At the PW91 level, L12 Pd3Fe shows a volume of 14.7 Å³/atom.
According to HSE06, In2AlP3 in P3m1 has a calculated smallest direct gap of 1.905 eV.
At the r²SCAN+rVV10 level, Heusler TaRu2Al in Fm-3m shows a density of states within about 0.2 eV of the Fermi level of 0.016 states/eV per atom, a shear modulus (Hill average) of 152.1 GPa, a Young's modulus (Hill average) of 383.1 GPa, an elastic constant C11 of 478.5 GPa, an elastic constant C12 of 159.3 GPa and an elastic constant C44 of 147.2 GPa.
At the PBE level, zincblende SiGe shows an energy of formation of 0.03 eV/atom.
According to PBEsol, Cu2CoAl in P-3m1, trigonal (+1.5% [0001] uniaxial strain, lateral dimensions fixed) has a net moment of 0.00 μB/atom.
At the PBE level, Nb2VN3 in P-6m2, hexagonal shows a lattice constant a of 2.901 Å, a lattice constant c of 8.413 Å, a density of 7.549 g/cm³ and a mean distance to the nearest neighbour of 2.169 Å.
According to PBEsol, Ga7YP8 in P3m1, trigonal has a density of 4.041 g/cm³, a mean distance to the nearest neighbour of 2.379 Å, a lattice constant a of 3.872 Å, a lattice constant c of 26.10 Å and a mean distance from the Y site to its 4 nearest neighbours of 2.635 Å.
According to PET-OMat-S+D3(BJ) (machine-learned potential), AlB2N2P in Cm, monoclinic has a lowest optical phonon at the zone centre (negative if imaginary) of 62.80 cm⁻¹.
At the PBEsol level, La3InC in Pm-3m, cubic shows a density of 6.538 g/cm³, a mean distance to the nearest neighbour of 2.798 Å, a lattice constant a of 5.168 Å and a mean distance from the La site to its 2 nearest neighbours of 2.584 Å. As measured, it has a = 5.2 Å (powder X-ray diffraction).
At the PBEsol level, TiCuAl in I4mm, tetragonal shows an energy of formation of -0.30 eV/atom.
At the PW91 level, WReS4 in P-6m2, hexagonal (at 3 GPa) shows a density of states within about 0.2 eV of the Fermi level of 0.562 states/eV per atom and a largest spin moment on one atom of 0.000 μB.
According to PBE, BaHfS3 (barium hafnium sulfide) in P63/mmc, hexagonal (remark: without LO-TO splitting) has a top optical phonon of 362 cm-1.